Computed values

Task: estimate the LDA result for AlB3N4 (space group Imm2) (at 3 GPa) (remark: doubtful).
Answer: hole mass (harmonic mean over directions) 1.148 m_e

Q: What does PET-MAD-S 1.6 (machine-learned potential) give for half-Heusler LiZnP (+0.75% uniaxial strain along [110])?
A: The energy relative to the unstrained cell is 0.408 meV/atom and the uniaxial stress, positive in tension is 1.055 GPa.

Q: What does PBE give for filled skutterudite CaFe4Sb12?
A: The volume is 22.9 Å³/atom.

Task: estimate the mBJ result for LiFeF3 (space group Cmc2_1) (+2.4% biaxial strain in the (001) plane).
Answer: net magnetic moment 0.00 μB/atom

Q: What does r2SCAN give for TiSiC2 (space group R3m) (on the lattice of ZrSiC2)?
A: The lowest optical phonon at the zone centre (negative if imaginary) is 189.4 cm⁻¹, the mean electronic relative permittivity is 11.86 and the long-wavelength refractive index (mean over directions) is 3.445.

Q: What does LAK give for YScO3 (space group P6_3/mmc) (+3% biaxial strain in the (0001) plane)?
A: The energy relative to the unstrained cell is 20.54 meV/atom and the mean in-plane stress, positive in tension is 7.671 GPa.

Task: estimate the PBE result for TaNb (space group P4/nmm) (-3% biaxial strain in the (001) plane).
Answer: strain normal to the (001) plane 3.628 %

Task: estimate the r2SCAN result for ordered ZnSi0.5Ge0.5Sb2 (space group Pc).
Answer: hole mass (harmonic mean over directions) 0.096 m_e

Task: estimate the CHGNet 0.3.0 (machine-learned potential) result for TiSO5 (space group Pnma) (-2% uniaxial strain along [010]).
Answer: volume 14.0 Å³/atom
In experiments on unstrained TiSO5 (Pnma), the volume is 12.95 Å³/atom (298 K, diffraction).

Q: What does r2SCAN give for ZrAlC2 (space group P4/mmm)?
A: The density of states within about 0.2 eV of the Fermi level is 0.589 states/eV per atom, the mean Fermi velocity is 4.675 10⁵ m/s, the shear modulus (Hill average) is 108.1 GPa, the Young's modulus (Hill average) is 274.3 GPa, the elastic constant C11 is 358.9 GPa and the elastic constant C12 is 130.1 GPa.

Task: estimate the PBEsol result for Re2Al (space group I4/mmm).
Answer: lowest optical phonon at the zone centre (negative if imaginary) 206.6 cm⁻¹

Q: What does r2SCAN give for Li3TaO4 (space group Pmn21) (+1% uniaxial strain along [001])?
A: The lattice constant a is 6.492 Å, the lattice constant b is 5.590 Å, the lattice constant c is 4.941 Å, the density is 4.922 g/cm³, the mean distance to the nearest neighbour is 1.892 Å and the shortest distance from Li to its first shell of neighbours is 1.950 Å.

Q: What does LDA give for Ba3Si2 (space group P4_32_12)?
A: The volume is 31.4 Å³/atom.

Q: What does GFN1-xTB (tight binding) give for ordered Si0.5Sn0.5 (space group Pmma) (-3% uniaxial strain along [010], other dimensions held)?
A: The lowest optical phonon at the zone centre (negative if imaginary) is -38.92 cm⁻¹.

Q: What does r2SCAN+rVV10 give for ScNiZn (space group Cmcm)?
A: The volume is 15.1 Å³/atom.

Task: estimate the PBEsol result for LuScTaNbO8 (space group P2).
Answer: mean electron effective mass 2.62 m_e

Q: What does r2SCAN give for Hf2ZrGeO8 (space group R3m) (remark: doubtful)?
A: The mean electron effective mass is 1.69 m_e.

Task: estimate the GFN1-xTB (tight binding) result for ordered InP0.875As0.125 (space group R3).
Answer: elastic constant C44 25.27 GPa, Poisson's ratio (Hill average) 0.324, Vickers hardness (empirical estimate) 4.006 GPa, longitudinal speed of sound in a polycrystal 4.397 km/s, transverse speed of sound in a polycrystal 2.242 km/s and elastic Debye temperature 260.0 K

Task: estimate the PBE result for PbZnSeTe (space group R3m).
Answer: computed smallest direct gap 1.428 eV

Task: estimate the PBE result for RuNi2Cd (space group Fm-3m).
Answer: density of states within about 0.2 eV of the Fermi level 1.373 states/eV per atom, mean Fermi velocity 1.735 10⁵ m/s, spin polarisation near the Fermi level -56.55 % and largest spin moment on one atom 1.331 μB

Task: estimate the PBE result for Fe3NiP4 (space group Pm) (-1.5% uniaxial strain along [100]).
Answer: density of states within about 0.2 eV of the Fermi level 0.358 states/eV per atom

Q: What does PBE give for face-centered cubic Ru?
A: The bulk modulus is 308 GPa.
Measurements on Ru (P63/mmc) find a bulk modulus of 316 GPa.

Q: What does LDA give for Mo3C2 (space group Pnma) (remark: doubtful: it includes the strain energy of another functional's geometry)?
A: The formation energy is -0.09 eV/atom.
Measurements on Mo3C2 (phase not stated) find a formation enthalpy of -64 kJ/mol.

Q: What does LDA give for ordered W0.25Mo0.75S2 (space group P6_3/mmc) (remark: doubtful: it includes the strain energy of another functional's geometry)?
A: The formation energy is -1.08 eV/atom.

Q: What does PBEsol give for a nanosheet of ordered ZrNCl0.75Br0.25?
A: The computed band gap is 1.78 eV.

Q: What does rev-vdW-DF2 give for ZrPtS2Se2 (space group P2/m)?
A: The volume is 22.2 Å³/atom.

Task: estimate the PBE result for ordered Sn0.25Ge0.75O2 (space group C2/m).
Answer: computed band gap 0.89 eV

Task: estimate the PW91 result for EuCdZnP2 (space group P3m1) (+3% biaxial strain in the (11-20) plane).
Answer: largest spin moment on one atom 6.749 μB

Task: estimate the HSE06@PBE result for ordered AlSe0.5S0.5 (space group Pmn2_1) (+1.6% uniaxial strain along [100]).
Answer: computed band gap 2.43 eV

Q: What does PET-OMat-S+D3(BJ) (machine-learned potential) give for Mg2STe (space group P3m1)?
A: The bulk modulus is 45 GPa.

Task: estimate the MACE-MPA-0+D3(BJ) (machine-learned potential) result for Sb2S3 (space group C2/m) (+3% biaxial strain in the (001) plane, other dimensions held).
Answer: energy relative to the unstrained cell 9.105 meV/atom and mean in-plane stress, positive in tension 1.769 GPa

Task: estimate the PBEsol result for TaC (space group P63mc) (started as P63mc (form 2)).
Answer: volume 13.7 Å³/atom
Experiment gives TaC (Fm-3m) a volume of 11.04 Å³/atom (diffraction).